{"formula": "K₂CuNbS₄", "sg": "Fddd, no. 70", "xc": "r2SCAN+rVV10", "crystal cohesive energy [eV atom⁻¹]": 4.36}
{"formula": "α-manganese(II) molybdate", "sg": "C2/m, no. 12", "xc": "r2SCAN+D3", "remark": "D3 may have made this false", "μ_spin(Mn) [μB]": 4.05}
{"formula": "NaInTe₂", "sg": "I4/mcm, no. 140", "case": "structure from r2SCAN with the rVV10 vdW correction", "xc": "HISS", "computed smallest valence-to-conduction band separation at the same k-point [eV]": 1.81}
{"formula": "NbSe3", "sg": "P21/m", "xc": "BEEF-vdW", "total magnetic moment per atom [μB per atom]": 0.00}
{"formula": "B1 argentous fluoride", "xc": "B3LYP", "computed band-gap energy [eV]": 1.85, "experiment": "band gap = 2.8 eV (rocksalt, indirect)"}
{"formula": "NaMgF3", "sg": "Pnma", "xc": "vdW-DF-cx", "compression modulus [GPa]": 69, "experiment": "bulk modulus = 81 GPa (orthorhombic perovskite, powder, XRD equation of state)"}
{"formula": "Na₂In₂SiS₆", "sg": "Cc, no. 9", "case": "r2SCAN-optimized structure", "xc": "B3LYP", "computed band-gap energy [eV]": 3.73, "experiment": "band gap = 3.27 eV (monoclinic)"}
{"formula": "skutterudite iridium triarsenide", "xc": "r2SCANh", "computed band-gap energy [eV]": 0.82}
{"formula": "La₄Cu₆MnS₁₀", "sg": "P1̄, no. 2", "case": "r2SCAN-optimized structure", "xc": "B3LYP", "computed smallest valence-to-conduction band separation at the same k-point [eV]": 2.90}
{"formula": "hexagonal niobium disilicide", "xc": "PBE", "ΔH_f [eV atom⁻¹]": -0.56, "experiment": "formation enthalpy = -32.1 kcal/mol (298 K)"}
{"formula": "B2 HfRu", "sg": "Pm-3m", "xc": "optB88-vdW", "lattice parameter a [Å]": 3.237, "experiment": "a = 3.225 Å (diffraction)"}
{"formula": "YAlO3", "sg": "Pnma", "xc": "r2SCANh", "computed band-gap energy [eV]": 7.19}